First-principles data

compound  symmetry  case  theory  remark  result  expt.
ordered Nb0.75Ta0.25O2  No. 21  pressure: 4 GPa  r2SCAN  -  theoretical band gap 0.00 eV  -
Zn3CdS3Se  No. 160  -1% axial strain in the [0001] direction  PBEsol  without LO-TO splitting  top optical phonon 308 cm⁻¹  -
MoNbTa2Se8  No. 156  -  r2SCAN  doubtful: it includes the strain energy of another functional's geometry  energy of formation -0.86 eV per atom  -
YRh3C  Pm-3m  +1.5% uniaxial strain along [111]  PBE  -  lowest optical phonon at the zone centre (negative if imaginary) 103.0 cm⁻¹  -
demicheleite-(Br) (BiSBr)  -  uniaxial [010] strain of +2.25%, laterally clamped  PBE0@PBE  -  theoretical smallest direct gap 3.357 eV  BiSBr (Pnma): smallest direct gap 1.97 eV (nanostructure, diffuse reflectance)
Al2B2N3P  P3m1  -  PET-OMat-S (machine-learned potential)  -  energy of formation -0.80 eV per atom  -
calcite-type SrCO3  -  -  SCAN  -  theoretical band gap 5.23 eV  -
Al3Sb2P  No. 119  -  PET-OMat-S (machine-learned potential)  -  elastic constant C44 40.90 GPa  -
AlRhTi2  No. 123  -  PBEsol  doubtful: it includes the strain energy of another functional's geometry  energy of formation -0.52 eV per atom  -
3R-NbS2  -  -  PBE+D3(BJ)  -  density of states within about 0.2 eV of the Fermi level 0.859 states/eV per atom; mean Fermi velocity 2.490 10⁵ m/s  -
ordered GeSe0.2Te0.8  No. 139  -  r2SCAN  -  density 6.144 g/cm³; mean distance to the nearest neighbour 2.900 Å; lattice constant a 4.179 Å; lattice constant c 29.48 Å; mean distance from the Ge site to its 6 nearest neighbours 2.953 Å  -
ordered Ga0.25Al0.75N  No. 6  +2% biaxial strain in (010), no Poisson relaxation  PBEsol  -  mean distance to the nearest neighbour 1.921 Å; shortest distance from N to its first shell of neighbours 1.910 Å; longest distance from N to its first shell of neighbours 1.989 Å  -
NbAlCd2S6  No. 146  biaxially strained by -0.75% in the (11-20) plane  MACE-MPA-0 (machine-learned potential)  -  energy relative to the unstrained cell 0.569 meV/atom; mean in-plane stress, positive in tension -0.623 GPa  -
Sr2AsF  No. 123  biaxially strained by -3% in the (001) plane  PBEsol  -  mean in-plane stress, positive in tension -5.104 GPa  -
AlLiSe2  No. 160  -  LAK  -  volume 23.6 Å³ per atom  -
TeSe5  No. 1  -  PBE  -  theoretical band gap 0.28 eV  -
NiCuAl3  P3m1  -  PET-OMat-S (machine-learned potential)  -  volume 14.2 Å³ per atom  -
CdLiPO4  No. 82  +1.6% biaxial strain in (110), no Poisson relaxation  MACE-MPA-0 (machine-learned potential)  -  energy relative to the unstrained cell 2.579 meV/atom; mean in-plane stress, positive in tension 1.800 GPa  -
InTlS2-III  -  biaxially strained by +1% in the (11-20) plane  PBEsol  -  energy relative to the unstrained cell 1.068 meV/atom; mean in-plane stress, positive in tension 0.918 GPa  -
ordered Zn0.5Cd0.5Te  No. 160  biaxially strained by +2.25% in the (0001) plane  PBE  -  volume 33.8 Å³ per atom  -
GaCu2ScO4  No. 12  -  SevenNet-l3i5+D3(BJ) (machine-learned potential)  -  lowest optical phonon at the zone centre (negative if imaginary) 93.71 cm⁻¹  -
ordered Ge0.5Si4.5C  No. 8  biaxially strained by +3% in the (010) plane  r2SCAN  -  longest distance from C to its first shell of neighbours 2.078 Å; strain normal to the (010) plane -1.503 %  -
Cd5GdMg2  No. 63  -  PBE+U  -  volume 23.6 Å³ per atom  -
monoclinic WNiO4  -  +0.75% axial strain in the [001] direction  PBEsol  -  theoretical band gap 0.34 eV  unstrained WNiO4 (wolframite, P2/c): band gap 2.97 eV
Al4Cu  No. 12  pressure: 10 GPa  CHGNet 0.3.0 (machine-learned potential)  -  volume 14.1 Å³ per atom  -
CoV2RuO6  R3  -1% biaxial strain in the (0001) plane  MACE-MPA-0 (machine-learned potential)  -  volume 10.5 Å³ per atom  -
NiCo3Fe4  No. 25  biaxially strained by -1% in the (010) plane  EAM (force field)  -  energy relative to the unstrained cell 2.261 meV/atom; mean in-plane stress, positive in tension -3.371 GPa  -
Al2GaBN4  No. 121  -  PBE+D3(BJ)  doubtful: it includes the strain energy of another functional's geometry  energy relative to the I-4 order -30.94 meV/atom  -
δ-VN  -  -  WC  -  volume 8.5 Å³ per atom  volume 8.82 Å³/atom (293 K, diffraction)
AlTi  No. 129  uniaxial [100] strain of -1.5%, laterally clamped  r2SCAN  without LO-TO splitting  top optical phonon 301 cm⁻¹  -
Sb2RuFeO6  No. 146  -  PBE  -  density of states within about 0.2 eV of the Fermi level 0.710 states/eV per atom; largest spin moment on one atom 3.658 μB  -
In3Ga2Al2P7  R3m  -  LDA  -  volume 21.9 Å³ per atom  -